Simulation summary

Q: What does r2SCAN meta-GGA give for La2NbAsO8 [I-4m2] (+1% biaxial strain in the (100) plane)?
A: The static dielectric constant is 12.

Task: estimate the r2SCAN meta-GGA result for ilmenite-type sodium niobate ((0001)-plane biaxial strain: +2%, cell clamped out of plane).
Answer: static dielectric constant 15
Experimentally, unstrained NaNbO3 (Pbcm) has a static permittivity of 209 (approximate value).

Q: What does DFT (PBEsol) give for K6B2SbAsP2 [P1]?
A: The formation energy is -0.3 eV/atom.

Q: What does DFT (PBEsol) give for Sr3PbS [Pm-3m]?
A: The volume is 35 Å³/atom.

Q: What does PET-OMAD-S (machine-learned potential) give for YAu5 [P4/mmm]?
A: The bulk modulus is 129 GPa.

Task: estimate the DFT (PBEsol) result for MnP-type platinum monogermanide [Pnma] (+1.5% isotropic strain within the (100) plane).
Answer: density of states within about 0.2 eV of the Fermi level 0.281 states/eV per atom, energy relative to the unstrained cell 4.772 meV/atom and mean in-plane stress, positive in tension 3.050 GPa

Q: What does DFT (PBEsol) give for SrInAlTe4 [P4/nbm]?
A: The elastic Debye temperature is 172.5 K.

Task: estimate the DFT (PBEsol) result for RbNaSe [P4/nmm].
Answer: mean electron effective mass 0.23 m_e

Task: estimate the HSE06 hybrid DFT result for Cu2ZnSnS4 (CZTS) [I-42m] ([100] axis strained uniaxially by +1.5%).
Answer: calculated smallest direct gap 1.119 eV

Q: What does PBEsol+DMFT give for GeTi2SiSb2 [P-4m2]?
A: The largest lasting moment of a d shell in the paramagnet is 0.089 μB, the largest instantaneous moment of a d shell is 1.646 μB and the mass enhancement of the quasiparticles is 1.121.

Task: estimate the r2SCAN meta-GGA result for Ga3AlP2As2 [R3m] (remark: without LO-TO splitting).
Answer: highest zone-center phonon frequency 441 cm-1

Task: estimate the HSE06 hybrid DFT result for TiWGe2Si2 [C2].
Answer: density of states within about 0.2 eV of the Fermi level 0.194 states/eV per atom

Q: What does SCAN+rVV10 give for MgO (magnesium oxide) [P4_2/mnm] (-1.5% strain along [110], no Poisson relaxation)?
A: The calculated band gap is 4.2 eV.
Experiment gives unstrained MgO (Fm-3m) a band gap of 7.8 eV.

Q: What does HSE06+D3 give for SiF4 (silicon tetrafluoride) [I-43m]?
A: The calculated band gap is 10.2 eV.

Q: What does DFT (PBEsol) give for CdZrO3 (cadmium zirconate) [Pnma] (fixed CaZrO3 cell) (remark: without LO-TO splitting)?
A: The highest zone-center phonon frequency is 726 cm-1.

Task: estimate the DFT-LDA result for MgB2C2 [Pnnm] (remark: doubtful: it includes the strain energy of another functional's geometry).
Answer: formation energy -0.2 eV/atom